First-principles data

Q: What does vdW-DF give for LiCaN [Pnma] (-2% (001) biaxial strain)?
A: The average volume per atom is 14.5 Å^3/atom.

Task: estimate the SevenNet-0 (machine-learned potential) result for bismuth scandate [R3c].
Answer: average volume per atom 14.1 Å^3/atom
When BiScO3 (C2) is measured, the volume is 13.73 Å³/atom (diffraction).

Task: estimate the DFT (PBE) result for Ga$_{7}$Te$_{10}$ [R32].
Answer: unit cell dimension a 14.73 angstrom, length of lattice vector c 18.18 angstrom, density 5.142 g cm⁻³ and mean nearest-neighbour (NN) spacing 2.636 angstrom
In experiments on it, a = 14.323, c = 17.855 Å (diffraction).

Q: What does r2SCAN+rVV10 give for h-BN [P63/mmc] (+0.75% biaxial strain in the (0001) plane) (remark: without LO-TO splitting)?
A: The highest optical phonon frequency at Γ is 1327 cm-1.
Experimentally, unstrained BN (hexagonal, AA' stacking, P63/mmc) has a highest zone-centre phonon of 1367 cm⁻¹ (infrared spectroscopy).